Computed values

GW (G0W0@PBE) predicts that cristobalite-type BPO4 in I-4, no. 82 has a computed Eg^dir of 10.57 eV.

DFT (PBE) gives InAl2N3 in P63mc (+1.12% shear strain between [1-100] and [0001]) a computed Eg^dir of 1.210 eV.

HSE06@PBE gives TaNbO5 in C2/m, no. 12 a computed Eg^dir of 3.720 eV.

GW (G0W0@PBE) gives CsCl-type RbI in Pm-3m, no. 221 (-1% biaxial strain in the (001) plane) a computed Eg^dir of 5.854 eV. When unstrained RbI (rocksalt, Fm-3m) is measured, the band gap is 6.1 eV.

HSE06@PBE predicts that wurtzite GaN in P63mc has a computed Eg^dir of 2.929 eV. As measured, it has a band gap of 3.4 eV (bulk).

AM05 gives Mg3ZnGe2O8 in R-3m a computed Eg^dir of 2.170 eV.

HSE03 predicts that HfGeO4 in Pnc2, no. 30 has a computed Eg^dir of 4.468 eV.

r2SCAN+rVV10 gives W2Mo2SSe7 in Pm, no. 6 a computed Eg^dir of 1.359 eV.

revPBE gives GeSiO4 in Cmmm, no. 65 (on the lattice of TiSiO4) a computed Eg^dir of 1.966 eV.

rVV10 predicts that Pb2SSe in Pmmn (at 1.5 GPa) has a computed Eg^dir of 0.282 eV. As measured, PbS0.5Se0.5 (alloy, Fm-3m) at ambient pressure has a band gap of 0.33 eV (300 K).

hybrid DFT (HSE06) gives SrPbPBr in Pmm2 a computed Eg^dir of 1.754 eV.

hybrid DFT (HSE06) gives a sheet of SnPtS4 a computed Eg^dir of 2.656 eV.

rVV10 predicts that PdPtSe4O10 in P-1, no. 2 (+2.4% uniaxial strain along [001], other dimensions held) has a computed Eg^dir of 0.763 eV.

HSE06@PBE predicts that InGaAl2O6 in R3 (+1.6% biaxial strain in the (0001) plane) has a computed Eg^dir of 4.455 eV.

DFT (PBE) predicts that FeSi-type RuSi in P2_13, no. 198 has a computed Eg^dir of 0.323 eV. Experimentally, it has a band gap of 0.31 eV (activated resistivity).

hybrid DFT (HSE06) gives cubic perovskite RbMgF3 a computed Eg^dir of 9.731 eV.

HSE06@PBE gives Zn2Ge2N3Cl3 in R3, no. 146 a computed Eg^dir of 2.485 eV.

hybrid DFT (HSE06) gives Al2PSb in R3m, no. 160 (-1.5% biaxial strain in the (10-10) plane) a computed Eg^dir of 1.038 eV.

DFT-LDA gives AlB5N6 in R32, no. 155 (+1% biaxial strain in the (0001) plane) a computed Eg^dir of 3.605 eV.

hybrid DFT (HSE06) predicts that Pb2HfTiO6 in P4mm, no. 99 has a computed Eg^dir of 3.923 eV.

HSE03 predicts that BaSrZrPbO6 in Pmmm, no. 47 has a computed Eg^dir of 3.261 eV.

HSE06@PBE predicts that Al2B2N3As in Pmm2, no. 25 (at 8 GPa) has a computed Eg^dir of 0.911 eV.

DFT-LDA gives antifluorite Na2S in Fm-3m, no. 225 (+0.8% biaxial strain in the (001) plane) a computed Eg^dir of 2.166 eV.

DFT (PBEsol) predicts that 10H-ZnS in P63mc (-1% uniaxial strain along [11-20]) has a computed Eg^dir of 2.071 eV. Experimentally, unstrained ZnS (zincblende, F-43m) has a band gap of 3.68 eV (300 K).

GW (G0W0@PBE) predicts that MgZnO2 in P3m1, no. 156 (+0.5% biaxial strain in the (0001) plane) has a computed Eg^dir of 3.083 eV. In the lab, MgZnO2 (alloy, P63mc) shows a band gap of 4.5 eV (film).

DFT (PBEsol) gives Sn3N4 in P31c, no. 159 a computed Eg^dir of 0.316 eV. Measurements on Sn3N4 (Fd-3m) find a band gap of 1.6 eV (powder, soft X-ray absorption and emission spectroscopy).

DFT (PBE) gives NaCuO in I4/mmm, no. 139 (+2% biaxial strain in the (001) plane) a computed Eg^dir of 1.413 eV.

PBE0@PBE gives KLuS2 in R-3m, no. 166 a computed Eg^dir of 5.071 eV.

DFT (r2SCAN) predicts that Al3As2Sb in Cm, no. 8 (+1% biaxial strain in the (001) plane) has a computed Eg^dir of 1.419 eV.

PBE+D3(BJ) predicts that SnMoS4 in P-6m2, no. 187 (+1% biaxial strain in the (0001) plane) (remark: doubtful: the gap is so narrow that the bands may be crossed or inverted) has a computed Eg^dir of 1.099 eV.

HSE03 predicts that GaAlN2 in P3m1, no. 156 has a computed Eg^dir of 4.000 eV.

HSE06@PBE predicts that CPb2O6 in C2 has a computed Eg^dir of 1.506 eV.